Computed values

Al2GaInP2Sb2 in P2, biaxially strained by +2.4% in the (001) plane; DFT-HSE06; computed minimum direct energy gap: 0.793 eV; strain energy E_s: 9.034 meV per atom; average in-plane stress (tensile positive): 2.279 GPa
Ga2AlLaO6 in R-3; AM05; computed minimum direct energy gap: 3.962 eV
SnGeSiO6 in P312; DFT-HSE06; computed minimum direct energy gap: 4.369 eV
Al2CuAgTe4 in I-4; DFT-HSE06; computed minimum direct energy gap: 2.055 eV
3R-GaCuO2, biaxially strained by +0.5% in the (10-10) plane; DFT-HSE06; computed minimum direct energy gap: 3.726 eV; strain energy E_s: 0.688 meV per atom; average in-plane stress (tensile positive): 1.992 GPa; vs experimental value: GaCuO2 (Pna21): optical gap = 1.47 eV (at an unstated temperature, by diffuse reflectance, on a powder)
Ga2In3As2P3 in R3m; AM05 (remark: doubtful: the gap is so narrow that the bands may be crossed or inverted); computed minimum direct energy gap: 0.016 eV
ThCdRb2Se4 in P2/m; DD-PBE0; computed minimum direct energy gap: 2.925 eV
H3SBr in R3m, +1.5% uniaxial strain along [1-100]; DD-r2SCANH; computed minimum direct energy gap: 6.888 eV
AgRbSe in P6_3/mmc; DFT-HSE06; computed minimum direct energy gap: 1.043 eV
ZrSSe in P2_1/m, biaxially strained by +1.5% in the (100) plane; QSGW; computed minimum direct energy gap: 2.054 eV
rhombohedral TiBaO3, biaxially strained by +1.6% in the (11-20) plane; HISS; computed minimum direct energy gap: 5.254 eV; vs experimental value: unstrained TiBaO3 (P4mm): smallest direct gap = 3.05 eV (298 K, optical absorption)
Y2GaAlN4 in P3m1; DFT-HSE06; computed minimum direct energy gap: 2.885 eV
Ge2TiCl8 in C2/m; TASK; computed minimum direct energy gap: 1.847 eV
Hg2Cd4S4TeSe in P1, biaxially strained by +3% in the (001) plane; DFT-r2SCAN; computed minimum direct energy gap: 0.475 eV
CsSbCl6 in R-3, biaxially strained by -2.4% in the (0001) plane; r2SCAN+D3(BJ)-ATM; computed minimum direct energy gap: 2.574 eV
GaInS2 in R3m, -0.5% uniaxial deformation along [0001]; r2SCAN+D4; computed minimum direct energy gap: 1.506 eV
MoW3Se2Te6 in P3m1, +1.2% uniaxial deformation along [1-100]; DFT-HSE06; computed minimum direct energy gap: 0.531 eV
ZnHg3S4 in Amm2; N12; computed minimum direct energy gap: 0.244 eV
rhombohedral In2ZnS4, +1.5% biaxial (0001) strain at constant perpendicular cell length; HSE06+D3; computed minimum direct energy gap: 1.178 eV; vs experimental value: unstrained In2ZnS4 (R3m): band gap = 2.86 eV (single crystal, optical absorption at room temperature)
Pb4BeS5 in Immm; DFT-HSE06; computed minimum direct energy gap: 1.063 eV
NaLiCs2S2 in C2/m; DFT-HSE06; computed minimum direct energy gap: 3.093 eV
AlSc2Ga2N5 in R3m, at p = 9 GPa; evGW0@r2SCAN; computed minimum direct energy gap: 2.750 eV
Ga6AlAsSb6 in Imm2, -1% uniaxial strain along [100]; DFT-HSE06; computed minimum direct energy gap: 0.870 eV; strain energy E_s: 0.839 meV per atom; uniaxial stress (tension positive): -0.966 GPa
TiMgN2 in R-3m, at p = 3 GPa; DFT (LDA); computed minimum direct energy gap: 1.453 eV